We ran optB86b-vdW on MnNiP in Pnma and found that its D(E) averaged from about 0.4 eV below to about 0.4 eV above EF is 0.653 states/eV per atom, its near-EF spin polarization is -45.52 % and its maximum local spin moment is 1.911 μ_B. When CoGe2 (cobalt digermanide) in Cmce is calculated with RPBE, the D(E) averaged from about 0.4 eV below to about 0.4 eV above EF is 0.464 states/eV per atom. When NbP (niobium phosphide) in P63/mmc (started as NiAs type) is calculated with r2SCAN meta-GGA (remark: doubtful), the Fermi-surface average of vF is 3.401 10⁵ m/s. When ordered Cd0.5Zn0.5S0.5Se0.5 in P3m1 (+1.2% uniaxial strain along [0001]) is calculated with DFT (PBEsol), the electron effective mass m* is 0.09 mₑ. We ran DFT (PBE) on Ti3Nb3Al2C4 in P-3m1 (-3% biaxial strain in the (10-10) plane) and found that its c-axis length is 18.35 Å, its density is 5.770 g/cm3, its nearest-neighbor distance averaged over all atoms is 2.229 Å, its smallest first-neighbour distance of niobium is 2.140 Å, its maximum first-shell Nb–neighbour separation r_max is 2.231 Å and its strain perpendicular to the (10-10) plane is 1.608 %. We ran DFT (PBEsol) on Pb4SnSe5 in I4/mmm (+0.8% biaxial strain in the (001) plane) and found that its cell parameter a is 4.327 Å, its c-axis length is 30.32 Å, its density is 7.852 g/cm3, its nearest-neighbor distance averaged over all atoms is 3.014 Å, its smallest first-neighbour distance of selenium is 2.972 Å and its maximum first-shell Se–neighbour separation r_max is 3.077 Å. Experiment gives CuAl (C2/m) a volume of 14.03 Å³/atom (diffraction). When CuAl in Pm-3m is calculated with DFT-LDA, the V/N is 12.5 Å3/atom. When Bi2FeAlO6 in C2/m is calculated with r2SCAN meta-GGA (remark: doubtful), the maximum local spin moment is 2.357 μ_B. We ran DFT (PBEsol) on a nanosheet of WSeTe (+1.2% biaxial strain in its plane) (remark: doubtful) and found that its electron affinity χ is 4.02 eV. When ordered HfSe1.5Te0.5 in P-3m1 (P-3m1 order with 12% unlike pairs) is calculated with rev-vdW-DF2 (remark: doubtful: it includes the strain energy of another functional's geometry), the total energy minus that of the P3m1 configuration in which 25% of pairs are unlike is 5.094 meV atom⁻¹. When MgGe2Br6 in P-3m1 (on the lattice of CdGe2Br6) is calculated with rVV10, the calculated Eg is 2.18 eV. When a nanosheet of HfSTe (+0.5% biaxial strain in its plane) is calculated with DFT (PBE) (remark: doubtful), the E_vac − EF is 4.58 eV.